We ran r²SCAN, from the optical spectrum on Ca2LaNdO4 (Imma) and found that its plasma energy of the free electrons is 3.69 eV.

We ran HSE on ordered Ge0.2Si0.8C (No. 82) and found that its computed least direct gap is 2.92 eV.

When Li3LuAt6 (No. 12) is calculated with r²SCAN+rVV10, the energy of formation is -1.2 eV per atom.

We ran r²SCAN+rVV10 on a (001) slab of Li3SnGe2 (No. 88) and found that its surface energy is 0.7 J/m².

We ran r²SCAN+U on Pb4Cu2O5 (No. 15) and found that its density is 8.45 g/cm³.

We ran r²SCAN on Ca3La3In2 (No. 166) and found that its density is 4.81 g/cm³, its energy above competing phases is 107 meV/atom, its cohesive energy is 3.17 eV/atom and its states at Fermi level is 0.58 per eV per atom.

We ran r²SCAN+rVV10 on TlPbF3 (No. 221) and found that its density is 7.28 g/cm³, its energy above competing phases is 151 meV/atom and its cohesive energy is 3.78 eV/atom.

We ran r²SCAN on the (11-20) surface of LuY2Ga3O9 (P63cm) and found that its ionization potential is 6.1 eV.

When a (0001) slab of CaZn2 (No. 194) is calculated with r²SCAN, the surface energy is 0.9 J/m².

When InPb3Bi (Cm) is calculated with GGA-PBEsol, the logarithmic mean energy of the phonons that couple, with spin-orbit coupling is 4.4 meV, the London penetration depth without defects, with spin-orbit coupling is 50 nm, the coherence length without defects, with spin-orbit coupling is 56 nm, the spread of the superconducting gap over the Fermi surface, with spin-orbit coupling is 19 % and the product of λ and the phonons' mean square energy, with spin-orbit coupling is 48 meV².

When a (201) slab of La3Ti2Ge4N11 (No. 75) is calculated with r²SCAN (remark: may be polar), the surface energy is 1.6 J/m².

When LuW2C3 (No. 194) is calculated with isotropic Eliashberg theory in r²SCAN, the superconducting temperature by isotropic Eliashberg theory is 5.6 K.

We ran derived from HSE06, and from the Bethe-Salpeter equation (on r²SCAN's bands, from G0W0's gap), with any spin-orbit correction on CaO2 (No. 15) (gap: G0W0) and found that its photon energy of the first bright exciton, with its try's spin-orbit shift is 6.00 eV.

We ran r²SCAN, from the Fermi surface on CuAlSi (No. 194) and found that its mean plasma frequency is 9.76 eV.

We ran r²SCAN on CaTa2O6 (Pbcn) and found that its density is 7.28 g/cm³ and its cohesive energy is 7.16 eV/atom.

We ran r²SCAN on Ag2Be9S10 (No. 115) and found that its bulk modulus is 96 GPa.

We ran r²SCAN+rVV10 on Ba7(O2)8 (No. 139) and found that its volume is 17 Å³ per atom.

We ran r²SCAN on BeTe (F-43m) and found that its bulk modulus is 59 GPa. In experiments on it, the bulk modulus is 66.8 GPa (zinc blende (B3), powder, 300 K).

When BaSr4Ca (P-3m1) is calculated with r²SCAN, the spin polarisation of the current, negative for the minority spin is 0.00 %, the lowest plasma frequency of any direction is 2.01 eV, the highest plasma frequency of any direction is 2.25 eV, the resistivity times mean free path is 35.5 10⁻¹⁶ Ω m², the resistivity times mean free path, along the best axis is 28.0 10⁻¹⁶ Ω m² and the resistivity times mean free path, along the worst axis is 40.9 10⁻¹⁶ Ω m².

When Ag2ZnSiO4 (Pc) is calculated with r²SCAN, the density is 5.97 g/cm³, the energy above competing phases is 15 meV/atom and the cohesive energy is 4.51 eV/atom.

We ran r²SCAN on Sr3Lu4O9 (No. 155) and found that its density is 7.50 g/cm³, its energy above competing phases is 68 meV/atom and its cohesive energy is 6.50 eV/atom.

We ran r²SCAN on NiRhBe6 (No. 225) and found that its net moment is 0.0 μB per atom.

When Ni2HfS4 (No. 88) is calculated with r²SCAN with the gap of HSE06, with independent particles, the film's extinction coefficient k at 248 nm is 1.54 and the film's refractive index n at 248 nm is 2.98.

When LiAl3B8 (No. 191) (spin-orbit: if heavy) is calculated with isotropic Eliashberg theory in r²SCAN, the superconducting temperature by isotropic Eliashberg theory in r2SCAN, with any correction for spin-orbit coupling is 0.2 K.

When Re4RuAl3 (P4/mmm) is calculated with LDA, the reflectance at 58.4 nm by TDDFT is 32.2 %, the reflectance at 30.4 nm by TDDFT is 0.21 %, the depth of absorption at 58.4 nm by TDDFT is 6.5 nm and the depth of absorption at 30.4 nm by TDDFT is 44.1 nm.

We ran r²SCAN on LaSiAsPH (No. 29) and found that its volume is 20 Å³ per atom.

We ran HSE on Hf2TiNb3O9N3 (No. 4) and found that its volume is 11 Å³ per atom.

We ran HSE on CuRhO2 (No. 194) (temperature: 300) and found that its lattice thermal conductivity in its best direction at 300 K by the Boltzmann equation in HSE06 is 120.65 W/(m K), its mean lattice thermal conductivity with one isotope of each element at 300 K by the Boltzmann equation in HSE06 is 123.73 W/(m K), its share of the heat-carrying phonons' scattering that is by four-phonon collisions at 300 K by the Boltzmann equation in HSE06 is 8.6 %, its free path beyond which half of the heat is carried at 300 K by the Boltzmann equation in HSE06 is 164.5 nm, its lattice thermal conductivity along a at 300 K by the Boltzmann equation in HSE06 is 120.65 W/(m K) and its lattice thermal conductivity along b at 300 K by the Boltzmann equation in HSE06 is 120.65 W/(m K).

We ran r²SCAN on FeNi4Cu (C2/m) and found that its net moment is 0.9 μB per atom.

When the (221) surface of Heusler Cu2HfAl (Fm-3m) is calculated with GGA-PBEsol, the work function is 3.9 eV.

We ran r²SCAN+rVV10 on a (102) slab of KTlTe (No. 62) and found that its surface energy is 0.3 J/m².

When AlSb2O6 (No. 136) is calculated with r²SCAN, the energy of formation is -1.9 eV per atom.